Calculated properties

1. β-tridymite SiO2 in P63/mmc, +2.4% uniaxial strain along [11-20]: PBE0@PBE calculated VBM–CBM gap 7.91 eV [observed: unstrained SiO2 (amorphous, fused silica): band gap 9.0 eV (298 K)]
2. CCu3Hg in Pm-3m, No. 221: MACE-MPA-0 (machine-learned potential) (remark: without LO-TO splitting) highest phonon wavenumber at q = 0 (without LO–TO splitting) 428 cm⁻¹
3. CoMnNi6 in P4/mmm, No. 123: PW91 net magnetic moment μ 1.07 Bohr magnetons per atom
4. B3 magnesium oxide: PBEsol crystallographic density Dx 2.794 g/cm3, mean distance to the closest neighbouring atom 1.981 angstrom, lattice parameter a 4.576 angstrom, shortest interatomic distance involving Mg 1.981 angstrom [observed: MgO (periclase, Fm-3m): density 3.56 g/cm³ (synthetic)]
5. Bi4IO4P in C2/m, No. 12: MACE-MPA-0 (machine-learned potential) average volume per atom 21.4 A^3/atom
6. defect chalcopyrite CdIn2Se4 in I-4, +1.2% biaxial strain in the (100) plane: PBE ΔE vs. the undeformed cell 0.668 meV atom⁻¹, average in-plane stress (tensile positive) 0.399 GPa
7. PbZrO3 in Amm2: PBEsol average volume per atom 14.5 A^3/atom [observed: volume 14.36 Å³/atom (diffraction)]
8. MoNb5CN5 in P3m1, at 8 GPa: SevenNet-l3i5 (machine-learned potential) average volume per atom 10.7 A^3/atom
9. B7InN8 in Pmm2, No. 25: TPSS D(E) averaged from about 0.4 eV below to about 0.4 eV above EF 0.043 states/eV per atom
10. GeSi5N8 in R-3m, at 6 GPa: AM05 conduction-band effective mass 0.33 m_0
11. O8Ti3Zr in C222, No. 21, under biaxial strain of +1.6% in the (010) plane: PBE d_max from O to its first coordination shell 2.110 angstrom, lattice strain Δd/d0 of the (010) planes -2.152 %
12. HfO8Sn2Zr in Pm, No. 6: PET-OMat-S (machine-learned potential) lowest optical-branch frequency at the BZ center (negative for an imaginary mode) 46.68 cm⁻¹